How well do first-principles methods describe C13H18Cl2FeN4O (P1)?

Volume. Calculations give 9.98 Å³/atom with r2SCAN+rVV10. Experiment gives 10.32 Å³/atom (110 K, diffraction).